The (001) face of rhodium diarsenide (P21/c, #14) (slab thickness = 8.4 Å) was studied in GGA-PBEsol, where its computed VBM–CBM gap equals 0.00 eV. Experimentally, bulk RhAs2 (P21/c) has an optical gap of 1.15 eV (300 K, direct). Within HSE12, the (100) face of Co2Hf2Zn (Immm, #71) (slab thickness = 8.0 Å) is found to have a computed VBM–CBM gap of 0.00 eV. Within DFT-LDA, a neutral vacant tin site (site 1 of 3) in CGe4Sn3 (P3m1, #156) (32-atom simulation cell) is found to have an average DOS within approximately ±0.4 eV of the Fermi level of 0.216 states/eV per atom. AuCuIn4 (P4/mmm) was studied in r²SCAN, where its a equals 4.532 angstrom, its cell length c equals 6.507 angstrom, its density equals 8.945 g/cc, its average nearest-neighbour interatomic distance equals 2.759 angstrom and its shortest interatomic distance equals 2.743 angstrom. HfMn6Ta5 (Cmmm, #65) was studied in GGA-PBEsol, where its a equals 4.298 angstrom, its length of lattice vector b equals 12.88 angstrom, its cell length c equals 6.077 angstrom, its density equals 13.95 g/cc, its average nearest-neighbour interatomic distance equals 2.610 angstrom and its shortest interatomic distance equals 2.601 angstrom. Within HSE, F4HLi5 (R-3m, #166) is found to have a computed width of the largest electronic gap close to EF of 6.476 eV and a computed HOMO-LUMO energy gap ΔEHL of 6.476 eV. Within HSE, the (001) face of F6TaTl (Fm-3m, #225) (slab thickness = 9.4 Å) is found to have a surface energy of 0.05 J/m². La3AlO (Pm-3m) was studied in r²SCAN, where its a equals 5.033 angstrom, its density equals 5.989 g/cc, its average nearest-neighbour interatomic distance equals 2.725 angstrom and its mean bond length at the Al site for 12-fold coordination equals 3.559 angstrom. Experimentally, La3AlO (Pm-3m) has a = 5.032 Å (X-ray powder diffraction). Within HSE, AgIn2PSe2 (I-4m2, #119) is found to have a computed VBM–CBM gap of 0.86 eV. Bi2O5Ti (Cmc21, #36) was studied in HSE, where its a equals 16.08 angstrom, its length of lattice vector b equals 5.636 angstrom and its cell length c equals 5.660 angstrom. Within DFT-LDA, a neutral Kr interstitial in H4CoO2Br2 (C2/m) (27-atom cell) is found to have a computed width of the largest electronic gap close to EF of 0.386 eV and a computed HOMO-LUMO energy gap ΔEHL of 0.000 eV. BaO32PbTa15 (R3, #146) was studied in HSEsol, where its average DOS within approximately ±0.4 eV of the Fermi level equals 0.111 states/eV per atom. Within PBE0, a niobium atom occupying a zirconium lattice site in Cl2I4Rb2Zr (C2/m, #12) (sublattice concentration 1/4) is found to have a computed width of the largest electronic gap close to EF of 2.636 eV, a computed HOMO-LUMO energy gap ΔEHL of 2.636 eV, a net μ_spin per cell of 1 Bohr magnetons and a largest local spin magnetic moment μ_spin of 0.705 Bohr magnetons. Within r²SCAN, TaRhP (Pnma) is found to have a mean atomic volume of 14.1 Å³ per atom. A sheet of W2Mo3S10 (Cm) (1 layer) was studied in N12, where its electron affinity (EA) equals 4.04 eV. Within HSE06+D3, a freestanding sheet of SSeW (Pnnm, #58) (2-layer slab) is found to have a computed minimum direct band gap of 2.186 eV. As measured, SSeW (alloy, P63/mmc) has an optical gap of 1.77 eV (1 layer, micro-photoluminescence peak).